crystal  symmetry  system  method  remark  result  experimental value
rhombohedral KBiSSe  R3m  (11-20) surface plane, 8.3 Å thick  WC  -  ionization potential 4.4 eV  -
Cd3HgSeTe3  Cm  (010) surface, 4.5 Å film  DFT (PBEsol)  -  electron affinity 3.6 eV  -
orthorhombic MgHg2Te3  Imm2  -  DFT (PBEsol)  without LO-TO splitting  highest Γ-point phonon frequency 245 1/cm  -
K2ThSnSe4  P2/m  neutral Th-on-K antisite (site 2 of 2), 32-atom cell, from the pure elements  SevenNet-0 (machine-learned potential)  -  ΔEf 0.7 eV  -
rhombohedral CrSb3S8  R-3m  freestanding sheet, 2 monolayers  r2SCAN+rVV10  -  density of states within about 0.2 eV of the Fermi energy 0.268 states/eV per atom; DOS spin polarization near EF -3.97 %; largest on-site spin moment 2.541 μB  -
HfAg  -  (001)-oriented film, ca. 13 Å thick, outermost hafnium exchanged for titanium  PBEsol+SOC  -  WF 3.8 eV  -
monoclinic TaW2S4Se2  Cm  -  r2SCAN+D3(BJ)  -  cell volume per atom 19 Å³ per atom  -
rock-salt AlN  -  substitutional Cl on the N site, 3.7% Cl doping  DFT (r2SCAN)  -  a-axis lattice constant 4.090 Å; average distance from the dopant site to its 6 nearest neighbors 2.238 Å; relative change in mean atomic volume 3.942 %  -
Ra2FeTaO6  Fm-3m  -  PBEsol+U  not the ground state  largest on-site spin moment 4.255 μB  -
cubic antiperovskite Ca3GeO  Pm-3m  C substituting for O, 1 in 8  DFT (r2SCAN)  doubtful: the moment doesn't fit the electron count, so bands are partly filled on this k-mesh  M_tot per cell 1.25 μB; largest on-site spin moment 0.217 μB  -
hexagonal Mg14GaSn  P-6m2  -  r2SCAN+SOC  -  density of states within about 0.4 eV of the Fermi energy 0.391 states/eV per atom  -
In4Ga3As4Sb3  R3m  -  N12  -  calculated energy of the lowest unoccupied state relative to the highest occupied state 0.000 eV  -
HfTi4C5  I4/mmm  (110) surface, 4.4 Å film  optB88-vdW  doubtful: it includes the strain energy of another functional's geometry  surface energy σ 2.0 J m-2  -
trigonal LaCuIn  P31m  substitutional Ga on the In site, site fraction 1/9  BEEF-vdW  -  substitution energy E_sub 0.0 eV  -
Zr2PdAu  P4/mmm  Cu substituting for Au, 1 in 8  optB88-vdW  doubtful: it includes the strain energy of another functional's geometry  substitution energy E_sub 0.9 eV  -
tetragonal Hf3ZrC2N2  P4mm  neutral vacant Hf site (site 1 of 3), 32-atom supercell, referenced to the pure elements  DFT (r2SCAN)  doubtful  ΔEf 7.0 eV  -
monoclinic Ti8Nb2CrSb5  C2  -  OFR2  -  density of states within about 0.4 eV of the Fermi energy 0.865 states/eV per atom  -
Sc3Zn4Al2  C2/m  (010) surface, 6.5 Å film  DFT (PBEsol)  -  surface energy σ 1.6 J m-2  -
α-GeTe  R3m  Rh substituting for Ge, 1 in 16  MACE-MPA-0 (machine-learned potential)  -  substitution energy E_sub 0.3 eV  -
tetragonal Mg2PdNi  P4/mmm  substitutional Al on the Mg site, site fraction 1/16  DFT (PBEsol)  -  density of states within about 0.4 eV of the Fermi energy 0.367 states/eV per atom  -
alpha-AgVO3  -  (001) surface plane, 7.9 Å thick  LDA+U  doubtful: it includes the strain energy of another functional's geometry  surface energy σ 0.7 J m-2  -
tetragonal HfGaS  P4/nmm  -  DFT (r2SCAN)  -  density of states within about 0.4 eV of the Fermi energy 0.339 states/eV per atom  -
orthorhombic Ga2BiSbO8  Cmmm  -  DFT (PBEsol)  -  lowest optical-branch frequency at the BZ center (negative for an imaginary mode) 94.22 1/cm  -
monoclinic In5P2As3  C2  (100) surface plane, 9.5 Å thick  HISS  -  calculated band gap Eg 1.5 eV  In5P2As3 (alloy, F-43m): band gap 0.79 eV (film, 77 K, photoluminescence)